crystal, symmetry, case, functional, remark, result, measured
Co4NbTi, "F-43m, no. 216", +3% biaxial strain in the (110) plane, PBE, -, DOS within ~0.2 eV of E_F 1.610 states/eV per atom, -
HfMnO6Sr2, "P4/mmm, no. 123", -, PBE, not the ground state; doubtful, DOS within ~0.2 eV of E_F 0.160 states/eV per atom; degree of spin polarisation around E_F 61.23 %, -
hexagonal close-packed Ni, -, -, PBEsol, -, DOS within ~0.2 eV of E_F 1.965 states/eV per atom; degree of spin polarisation around E_F -82.56 %; Hill shear modulus 90.37 GPa; VRH Young's modulus 239.7 GPa; maximum local spin moment 0.652 μ_B; energy relative to the face-centred cubic (fcc) structure 25.79 meV/atom, "Ni (Fm-3m): shear modulus 75.8 GPa (polycrystal, 293 K, soft), ordered moment 0.62 μB (for Ni, neutron scattering); Ni (fcc, Fm-3m): Young's modulus 200 GPa (298 K)"
infinite-layer CaCuO2, -, -, LDA, -, DOS within ~0.2 eV of E_F 0.173 states/eV per atom; average Fermi velocity 6.749 10⁵ m/s, -
CCr4N3, "Cmmm, no. 65", -, PBE, -, DOS within ~0.2 eV of E_F 0.750 states/eV per atom; degree of spin polarisation around E_F 40.17 %; maximum local spin moment 1.945 μ_B, -
BiSb3SeTe5, "Imm2, no. 44", -, vdW-DF-cx, -, DOS within ~0.2 eV of E_F 0.583 states/eV per atom, -
Mo2TaW, "P2/m, no. 10", -2% biaxial strain in the (001) plane, PBE, -, DOS within ~0.2 eV of E_F 0.432 states/eV per atom; average Fermi velocity 7.360 10⁵ m/s; strain energy 17.52 meV/atom; mean in-plane stress σ_∥ (positive = tensile) -8.504 GPa, -
Co3IrRh2, "Cm, no. 8", -, LDA, -, DOS within ~0.2 eV of E_F 1.409 states/eV per atom; degree of spin polarisation around E_F 11.01 %; maximum local spin moment 1.527 μ_B, -
HgPtAs, P4/nmm, at 1.5 GPa, PBE, doubtful, DOS within ~0.2 eV of E_F 0.463 states/eV per atom, -
Pd3PtAl3Ge, R3, "+1.6% biaxial strain in the (0001) plane, other dimensions held", PBEsol, -, DOS within ~0.2 eV of E_F 0.238 states/eV per atom; strain energy 8.283 meV/atom; mean in-plane stress σ_∥ (positive = tensile) 5.576 GPa, -
Cr3Si-type Nb3Sb, -, -, PBEsol, doubtful, DOS within ~0.2 eV of E_F 0.488 states/eV per atom, -
GaAlSb2, Cm, +2.25% shear strain between [100] and [010], PBE, -, DOS within ~0.2 eV of E_F 0.400 states/eV per atom; average Fermi velocity 9.185 10⁵ m/s; strain energy 1.621 meV/atom; shear component of the stress tensor 0.928 GPa, -